DFT results

Compound & Space group & Case & Method & Remark & ω$_{max}$(Γ) [cm⁻¹] & experimental value \\
\hline
AlIn$_3$Sb$_2$As$_2$ & R3m & under biaxial strain of +1.2% in the (0001) plane & MACE-MPA-0 (machine-learned potential) & without LO-TO splitting & 303 & - \\
TaZnSi2 & P4/mmm & - & DFT-PBEsol & without LO-TO splitting & 295 & - \\
VRh2Ni & P4/mmm & - & DFT-HSE06 & without LO-TO splitting & 273 & - \\
ZnMgSi$_2$Sb$_3$P & P1 & [001] axis strained uniaxially by +1.6% & DFT-HSE06 & without LO-TO splitting & 432 & - \\
AuPd$_2$V & P4/mmm & - & DFT-r2SCAN & without LO-TO splitting & 276 & - \\
V$_4$C & I4$_1$/amd & - & DFT-PBEsol & without LO-TO splitting & 693 & - \\
Ga3TeSe2 & Cm & +1% biaxial strain in the (001) plane, other dimensions held & rVV10 & without LO-TO splitting & 275 & - \\
InFe$_2$Sc & Fm$\bar{3}$m & - & DFT (LDA) & doubtful; without LO-TO splitting & 267 & - \\
BN & Fmm2 & applied [001]–[010] shear of +1.8% & BEEF-vdW & doubtful: it relaxed to a cell whose proportions differ from the given one's by over 8%; without LO-TO splitting & 1334 & unstrained BN (hexagonal, AA' stacking, P63/mmc): highest zone-centre phonon = 1367 cm⁻¹ (infrared spectroscopy) \\
CuLa$_3$N$_3$ & P4/mmm & - & PET-OMat-S (machine-learned potential) & without LO-TO splitting & 552 & - \\
rutile-type ZrO$_2$ & - & at a pressure of 6 GPa & DFT-PBEsol & without LO-TO splitting & 800 & ZrO2 (monoclinic, P21/c) at ambient pressure: highest zone-centre phonon = 753 cm⁻¹ (powder, Raman spectroscopy) \\
ZnLuGaSe2STe & P1 & - & PET-MAD-S 1.6 (machine-learned potential) & without LO-TO splitting & 324 & - \\